BAl3P3Sb (Pmm2) was studied in GGA-PBEsol, where its transverse wave speed c_T in a polycrystalline solid equals 3.411 km/s and its Debye temperature derived from elastic moduli equals 419.7 K. Within r2SCAN meta-GGA, Cl4Cs2InNa (No. 10) is found to have a crystallographic density D_x of 3.279 g/cm^3, a mean distance to the closest neighbouring atom of 3.113 angstrom, a cell parameter a of 7.969 angstrom, a cell parameter along the b axis of 4.580 angstrom, a unit cell dimension c of 8.000 angstrom and an angle between the a and c axes of the conventional cell of 108.9 deg. Within r2SCAN+D4, CsCl-type potassium hydride (No. 221) ((001) in-plane biaxial strain of +2.4%) is found to have a static dielectric constant ε_0 of 10.8. Within MACE-MPA-0 (machine-learned potential), AgBa2Cu (No. 160) ((11-20) in-plane biaxial strain of -2%) (remark: without LO-TO splitting) is found to have a highest-frequency Γ mode without LO–TO splitting of 129 cm⁻¹. BaGa4O10Pb3 (No. 1) was studied in SevenNet-0 (machine-learned potential), where its lowest q = 0 optical phonon frequency ν_opt (minus sign if imaginary) equals 36.59 cm⁻¹. Cs2SrCaBr6 (Fm-3m) was studied in GGA-PBEsol, where its G_VRH equals 9.46 GPa, its Young's modulus (Voigt–Reuss–Hill average) equals 24.62 GPa, its C11 equals 48.18 GPa, its C12 equals 6.79 GPa and its C44 equals 5.26 GPa. MgNaO2Rb (No. 15) ((001) plane strained biaxially by +3%, remaining dimensions unchanged) was studied in AM05, where its theoretical E_gap equals 2.36 eV. Measurements on K2PdF6 (P-3m1) find a formation enthalpy of -2040 kJ/mol, or -2.349 eV per atom (at 298 K, by solution calorimetry). K2PdF6 (potassium hexafluoropalladate(IV)) (No. 164) was studied in r2SCAN+D3(BJ), where its ΔH_f equals -2.35 eV per atom. Within HSE06+BSE, hexagonal lithium peroxide ((11-20) in-plane biaxial strain of -1%) is found to have a ground-state direct-exciton binding energy of 2.548 eV. AuAg2Zn (I4/mmm) was studied in PET-OMAD-S (machine-learned potential), where its ΔH_f equals -0.11 eV per atom. Within SCAN, MgTiRhTl (F-43m) is found to have a theoretical E_gap of 0.63 eV. AgAlS2 (silver aluminum sulfide) (No. 33) was studied in r2SCAN meta-GGA, where its longest center-to-vertex distance in the S coordination polyhedron equals 2.581 angstrom. Bi2Ca2O2Sr3 (No. 115) was studied in r2SCAN meta-GGA, where its ΔH_f equals -1.93 eV per atom. Ir2MoSi2 (No. 164) was studied in DFT-LDA, where its density of electronic states g(E) within roughly 0.2 eV on either side of the Fermi level equals 0.793 states/eV per atom. Within HSE06 hybrid DFT, C4HfSi2Ti (No. 156) (remark: doubtful: the cell is unstable against strain in DFT) is found to have a C11 of 326.3 GPa, a C12 of 114.2 GPa, a C13 of 99.38 GPa, a C33 of 383.7 GPa and a C44 of -35.43 GPa. AlTa2W2 (No. 139) was studied in GGA-PBEsol, where its C33 equals 338.4 GPa, its C44 equals 101.4 GPa, its Hill-averaged Poisson ratio equals 0.321, its longitudinal wave velocity of the polycrystalline aggregate equals 4.699 km/s, its transverse wave speed c_T in a polycrystalline solid equals 2.410 km/s and its Debye temperature derived from elastic moduli equals 316.7 K. Within GGA-PBEsol, In3La3Rh2 (No. 189) is found to have a B_0 of 75 GPa. Within PET-OMat-S (machine-learned potential), Hf2PdW (No. 123) is found to have a volume of 18.4 A^3/atom. AlB2-type WB2 (P6/mmm) was studied in WC, where its density of electronic states g(E) within roughly 0.4 eV on either side of the Fermi level equals 0.435 states/eV per atom. In the lab, unstrained AlCo2Ti (L2_1, Fm-3m) shows a saturation moment per atom of 0.177 μB. Heusler AlCo2Ti (No. 225) (-1% [110] uniaxial strain) was studied in r2SCAN+SOC, where its net spin moment equals 0.25 μB/atom. Pb2SSeTe2Zn2 (No. 6) was studied in N12, where its direction-averaged hole mass m_h (harmonic mean) equals 0.631 m₀. Cu3In3Se8Si (No. 81) (using the Cu3Ga3SiSe8 cell parameters) was studied in PET-OMAD-S (machine-learned potential) (remark: without LO-TO splitting), where its highest-frequency Γ mode without LO–TO splitting equals 436 cm⁻¹. Within DFT-LDA, Cu3In (No. 194) is found to have a density of electronic states g(E) within roughly 0.2 eV on either side of the Fermi level of 0.307 states/eV per atom. Within r2SCAN meta-GGA, Al3Pt (No. 11) is found to have a density of electronic states g(E) within roughly 0.2 eV on either side of the Fermi level of 0.300 states/eV per atom.